MgCd₂S₃ [P6₃mc] (-1% biaxial strain in the (10-10) plane) was studied in r²SCAN, where its c-axis lattice parameter equals 19.84 Å, its ρ equals 3.936 g cm⁻³, its mean nearest-neighbour distance equals 2.489 Å, its distance from sulfur to the closest atom in its first coordination shell equals 2.439 Å, its longest S–neighbour distance in the first coordination sphere equals 2.544 Å and its (101̄0) out-of-plane strain equals 1.119 %.
Na3TaNb2O9 [Cmmm] was studied in HSE06@PBE, where its calculated smallest direct gap equals 3.969 eV.
CuZn4O5 [R3m] was studied in MACE-MPA-0 (machine-learned potential), where its lowest q = 0 optical phonon frequency ν_opt (minus sign if imaginary) equals 46.13 cm-1.
Within PBE, Hf₄Co₇Ge₆ [Im3̄m] (-4.5% biaxial strain in the (001) plane, other dimensions held) is found to have a mean nearest-neighbour distance of 2.419 Å, a distance from germanium to the closest atom in its first coordination shell of 2.334 Å and a longest Ge–neighbour distance in the first coordination sphere of 2.479 Å.
V4N [Pm-3m] was studied in PET-MAD-S 1.6 (machine-learned potential) (remark: without LO-TO splitting), where its highest Γ-point phonon frequency equals 700 cm-1.
Zr2NiCo3 [R-3m] was studied in PBE, where its volume per atom equals 13.8 Å³/atom.
Within HSE06@PBE, rutile germanium oxide [P4₂/mnm] is found to have a calculated electronic band gap of 3.43 eV. As measured, it has a band gap of 4.68 eV (rutile, 10 K, optical absorption).
Within r²SCAN, Hf₄CN₃ [Cmmm] is found to have a volume per atom of 11.7 Å³/atom.
Within PBE, rock-salt lanthanum monoantimonide [Fm3̄m] is found to have a volume per atom of 35.0 Å³/atom. As measured, it has a volume of 33.93 Å³/atom (diffraction).
Within PBE, Cu₂NiAl [F4̄3m] (on the lattice of Cu2NiSn) is found to have a mean nearest-neighbour distance of 2.629 Å and an average of the 8 shortest interatomic distances from the Al site of 2.629 Å.
Within SevenNet-0 (machine-learned potential), Ce₂InO₂ [I4/mmm] is found to have a C44 of 37.44 GPa, a ν (Hill average) of 0.285, a speed of sound (longitudinal, polycrystalline) of 4.250 km/s, a shear sound speed (polycrystalline) of 2.332 km/s and a Debye temperature (elastic) of 280.0 K.
Within WC, a 2D sheet of aluminum oxide chloride is found to have an ionization potential of 7.69 eV.
Within PET-OMat-S (machine-learned potential), TiMoRe₂ [Fm3̄m] is found to have a ΔE_f of -0.30 eV atom⁻¹.
K₂AuF₅ [Cmcm] was studied in SevenNet-l3i5+D3(BJ) (machine-learned potential), where its lowest q = 0 optical phonon frequency ν_opt (minus sign if imaginary) equals 19.94 cm-1.
SnWSeTe3 [P3m1] was studied in LDA (remark: doubtful: it includes the strain energy of another functional's geometry), where its ΔE_f equals -0.02 eV atom⁻¹.
MoPt2Si3 [Pmc21] (+2% uniaxial strain along [100]) was studied in r²SCAN, where its average DOS within approximately ±0.4 eV of the Fermi level equals 0.194 states/eV per atom, its E_strain equals 4.523 meV/atom and its tension-positive uniaxial stress equals 4.813 GPa.